Computed values

PdPtCd4Zn2 [Pmm2], 1 + 1 superlattice by PET-MAD-S 1.6 (machine-learned potential) => volume 17 Å3/atom
Co₃Ni₃N₂ [P321, trigonal], 1 + 1 superlattice by MACE-MPA-0 (machine-learned potential) => bulk modulus B0 183 GPa
In₂Al₂PNSb₂ [P3m1, trigonal], 1 + 1 superlattice by DFT-PBE => volume 25 Å3/atom
LaScTaNbO8 [Cm], 1 + 1 superlattice by SevenNet-l3i5 (machine-learned potential) => volume 14 Å3/atom
WO₃ [P4/nmm, tetragonal] by DFT-r2SCAN => volume 14 Å3/atom [measured: volume = 13.83 Å³/atom (diffraction)]
Pb₄GeCSn₂ [P4̄m2, tetragonal], 1 + 1 superlattice by DFT (LDA) => volume 29 Å3/atom
GaSe, 2D sheet, two layers, turned 180°, Se over Se by PBEsol+D3(BJ) => bilayer binding energy 0.357 J m⁻²
InGaPAs [Pmm2, orthorhombic], 1 + 1 superlattice by BLYP => bulk modulus B0 49 GPa
InGaTe₂, 2D sheet, two layers, turned 180°, Te over a hollow by PBE+D4 (remark: doubtful) => electron affinity 4.0 eV
PtSe2, sheet, two layers, parallel, Se over a deeper Se by PW91 => ionization potential (IP) 4.8 eV
Ba₆PNBi₂ [P3̄m1, trigonal], 1 + 1 superlattice by PBE+D4 => computed band gap 0.3 eV
AuAgIn₂ [Pmma, orthorhombic] by DFT-PBEsol => density of states within about 0.4 eV of the Fermi energy 0.382 states/eV per atom
MoTe2, sheet, two layers, parallel, Te over Te by DFT (LDA) => electron affinity 4.0 eV
NbWSe₄ [P6̄m2, hexagonal] by PBE+D3(BJ) => density of states within about 0.4 eV of the Fermi energy 0.396 states/eV per atom
PtO2, sheet, two layers, turned 180°, O over O by vdW-DF-C09 => ionization potential (IP) 7.0 eV
HfBiZn [Pmmn, orthorhombic], 2 + 2 superlattice by DFT-r2SCAN => formation energy per atom 0.0 eV/atom
FeCoPtNi [Pmmm, orthorhombic] by DFT-PBEsol => density of states within about 0.4 eV of the Fermi energy 0.839 states/eV per atom, spin polarization near the Fermi level -39.81 %, maximum site-projected spin moment 2.848 Bohr magnetons
Sn₄SSe₂Te [Pmmm, orthorhombic] by optB88-vdW => computed band gap 0.0 eV
PbBr₂, 2D sheet by optB88-vdW => electron affinity 4.3 eV
Re₄S₂Se₅Te [P3m1, trigonal] by MS2 => computed band gap 0.0 eV
Ti₂Mo₂CN [Imm2, orthorhombic] by DFT-PBE => density of states within about 0.4 eV of the Fermi energy 0.739 states/eV per atom
MoWO₆ [P2₁/m, monoclinic], 2 + 2 superlattice by DFT-PBEsol => formation energy per atom -2.1 eV/atom
GaAlAsP [Pm, monoclinic], 1 + 1 superlattice by DFT-PBEsol => volume 21 Å3/atom
SnSTe [P3m1, trigonal] by DFT-HSE06 => computed band gap 0.0 eV
Ni₄SbPAs₂ [Pmm2, orthorhombic], 2 + 2 superlattice by DFT-PBEsol => volume 14 Å3/atom
NiClBr, 2D sheet, two layers, turned 180°, Cl over Ni by PBE+D3(BJ) (remark: doubtful) => ionization potential (IP) 5.5 eV
WS₂, 2D sheet, two layers, turned 180°, S over a hollow by HSEsol => computed band gap 2.0 eV
In2GaP3 [P3m1] by GFN1-xTB (tight binding) => volume 25 Å3/atom
HfWO₄ [P2₁, monoclinic] by DFT-PBE => unit-cell parameter a 5.080 Å, cell length b 5.043 Å, length of lattice vector c 5.326 Å, ρ 10.62 g/cm^3, mean nearest-neighbour distance 2.068 Å, angle between the a and c axes of the conventional cell 102.2 °
SbAsSSeI₂ [Pm, monoclinic], 1 + 1 superlattice by HSE06@PBE => computed band gap 1.9 eV
Pb₂CGe [P6₃mc, hexagonal] by DFT-PBE => formation energy per atom 1.0 eV/atom
Bi₂Te₂S, 2D sheet, two layers, parallel, Te over S by PBE+D3(BJ) => ionization potential (IP) 5.1 eV